Simulation summary

Crystal & Symmetry & System & Functional & Volume [Å³/atom] & experiment \\
\hline
calcium scandium silver sulfide (Ca$_{2}$ScAgS$_{4}$) & P2/m & - & DFT-PBEsol & 20.3 & - \\
LaO$_{7}$Si$_{2}$Y & C2 & C2 ordering, 100% unlike pairs & DFT-r2SCAN & 13.7 & - \\
yttrium uranium oxide (YUO$_{4}$) & P4/mmm & biaxially strained by +0.8% in the (001) plane & MACE-MPA-0 (machine-learned potential) & 13.1 & - \\
FeCoPb intermetallic & P6$_{3}$/mmc & - & PET-OMat-S (machine-learned potential) & 15.5 & - \\
strontium uranium cadmium oxide (Sr$_{2}$UCdO$_{6}$) & Fm$\bar{3}$m & - & HSE12s & 15.3 & - \\
AsCNbZr & P6$_{3}$mc & - & PET-MAD-S 1.6 (machine-learned potential) & 15.3 & - \\
C16H12N2O8PtS4 & P-1 & at 8 GPa & r²SCAN+D3(BJ) & 8.9 & C16H12N2O8PtS4 (P-1) at ambient pressure: volume 11.49 Å³/atom (173 K, diffraction) \\
ScTiPd$_{6}$ intermetallic & P4/mmm & biaxially strained by +1% in the (001) plane & PET-OMat-S (machine-learned potential) & 15.7 & - \\
BaRh$_{3}$Zn$_{2}$ intermetallic & P6/mmm & biaxially strained by -3.6% in the (0001) plane & vdW-DF-C09 & 17.0 & - \\
sodium niobium sulfide (NaNbS$_{2}$) & P$\bar{6}$m2 & - & LAK & 18.5 & NaNbS2 (P63/mmc): volume 17.81 Å³/atom (diffraction) \\
D03 Fe$_{3}$Ga & - & - & SevenNet-l3i5 (machine-learned potential) & 11.9 & Fe3Ga (Pm-3m): volume 12.45 Å³/atom (diffraction) \\
GaIn$_{3}$SSe$_{3}$ & Cm & - & rev-vdW-DF2 & 27.8 & - \\